Calculations on Sr2PtAl (R3m, No. 160) with PET-OMat-S (machine-learned potential) yield a V/N of 34.3 A^3/atom.

With r2SCAN, we obtain for K2CrSe2 (Ibam, No. 72) (remark: not the ground state) a density ρ of 3.156 g/cm³, an average nearest-neighbour interatomic distance of 2.845 Å, a unit cell dimension a of 6.844 Å, a lattice parameter b of 13.58 Å, a c-axis length of 6.527 Å and an average distance from the Cr site to its 4 nearest neighbors of 2.532 Å.

Calculations on Co2V2O7 (C2/c, No. 15) with PBEsol yield a highest spin moment of any atom of 2.346 Bohr magnetons.

Calculations on La2Pt8NiPd (P6/mmm, No. 191) with HISS yield a near-Fermi-level density of states (DOS, window half-width ≈ 0.4 eV) of 0.510 states/eV per atom.

Calculations on Cs2GeCl3Br (I4mm) (on the lattice of Cs2SnCl3Br) with r2SCAN+D3(BJ) yield an electron effective mass of 0.34 m_e.

With DSH, we obtain for cinnabar-type HgO (-1.5% biaxial strain in the (10-10) plane) a theoretical band-gap energy of 3.11 eV. Measurements on unstrained HgO (Pnma) find a band gap of 1.9 eV (powder).

Calculations on ZrRuFeSn (F-43m) with sX-LDA yield a theoretical band-gap energy of 1.74 eV.

With HSE03+SOC, we obtain for ZrIr3Ge2Si2 (Pm, No. 6) a theoretical band-gap energy of 0.00 eV.

Calculations on Zr3PtNiZnAl3 (P-6) with MACE-MPA-0 (machine-learned potential) yield an E_f of -0.71 eV atom⁻¹.

Calculations on MnFe2SiGe (Pm, No. 6) with PBEsol yield an E_f of -0.25 eV atom⁻¹.

With PET-OMat-S (machine-learned potential), we obtain for TiAuNiGa (F-43m, No. 216) (remark: doubtful: the cell is unstable against strain in DFT) a second-order elastic constant C11 of 138.5 GPa, a second-order elastic constant C12 of 148.2 GPa and a second-order elastic constant C44 of 45.60 GPa.

Calculations on Cu2CdSnS3Se (Cm) (Cm order with 50% unlike pairs) with PBEsol yield an E_f of -0.34 eV atom⁻¹.

Calculations on C7H7NO2Te4 (P2_1/c, No. 14) with PBEsol+D3(BJ) yield a theoretical band-gap energy of 0.44 eV.

With PBEsol, we obtain for Ti2Cd3 (Fdd2, No. 43) a near-Fermi-level density of states (DOS, window half-width ≈ 0.2 eV) of 1.030 states/eV per atom, a near-E_F spin polarization of -15.00 % and a highest spin moment of any atom of 0.746 Bohr magnetons.

With PBEsol, we obtain for WCoNi6 (P4/mmm, No. 123) a V/N of 11.0 A^3/atom.

With vdW-DF, we obtain for Ir6Zn3Al2Ga (Cmmm, No. 65) a near-Fermi-level density of states (DOS, window half-width ≈ 0.4 eV) of 0.274 states/eV per atom.

With PBEsol, we obtain for Cr3C2 (Pnma) a V/N of 8.5 A^3/atom. Measurements on it find a volume of 9.02 Å³/atom (diffraction).

With GFN1-xTB (tight binding), we obtain for Pb5CdSeTe5 (P3m1, No. 156) a B_0 of 78 GPa.

Calculations on KTiSe2 (C2/c) with PBEsol+DMFT yield a largest persistent d-electron local moment in the paramagnet of 0.724 Bohr magnetons and a max. instantaneous d moment of 1.580 Bohr magnetons.

With PET-MAD-S 1.6 (machine-learned potential), we obtain for NbS (I4_1md, No. 109) a V/N of 15.7 A^3/atom. In experiments on NbS (P-6m2), the volume is 15.55 Å³/atom (diffraction).

Calculations on Al2GeO2 (I4/mmm, No. 139) (on the lattice of Sc2GeO2) with BEEF-vdW yield a near-Fermi-level density of states (DOS, window half-width ≈ 0.2 eV) of 0.326 states/eV per atom.

Calculations on Fe6PtPdIr2 (P4mm, No. 99) with r2SCAN (remark: not the ground state; doubtful: it relaxed to a cell whose proportions differ from the given one's by over 8%) yield a near-Fermi-level density of states (DOS, window half-width ≈ 0.2 eV) of 0.543 states/eV per atom, a near-E_F spin polarization of -48.93 % and a highest spin moment of any atom of 3.402 Bohr magnetons.

Calculations on CaTiH6 (R-3, No. 148) with LC-ωPBE yield a theoretical band-gap energy of 5.16 eV.

With rVV10, we obtain for SrSnS2 (Amm2) a V/N of 25.6 A^3/atom.

With HSEsol, we obtain for NiAgPd2In2 (P3m1) a V/N of 15.7 A^3/atom.

With PBEsol+DMFT, we obtain for RuW3C2N2 (P3m1, No. 156) a largest persistent d-electron local moment in the paramagnet of 0.200 Bohr magnetons, a max. instantaneous d moment of 1.609 Bohr magnetons and a quasiparticle mass enhancement of 1.101.

Calculations on Pd3Sb2Sn3 (R-3m, No. 166) with PBEsol yield an E_f of -0.10 eV atom⁻¹.

Calculations on YRh2Al2 (I4/mmm) with PBEsol+SOC yield a near-Fermi-level density of states (DOS, window half-width ≈ 0.2 eV) of 0.509 states/eV per atom.

With MACE-MPA-0+D3(BJ) (machine-learned potential), we obtain for AlInSi2S6 (P312) a V/N of 20.4 A^3/atom.

Calculations on Y2Pd6In (P-3m1, No. 164) with HSE06 yield a second-order elastic constant C44 of 8.67 GPa and a ν (Hill average) of 0.414.

Calculations on MgLaNi2P2 (P-3m1) with r2SCAN yield a minimum optical phonon frequency ω_min at the Γ point (imaginary modes negative) of 110.5 1/cm.

With SevenNet-l3i5 (machine-learned potential), we obtain for NaAlSiO4 (I-4, No. 82) (I-4 order with 33% unlike pairs) a configurational energy relative to the ordered I-4 structure containing 100% unlike pairs of 87.53 meV per atom.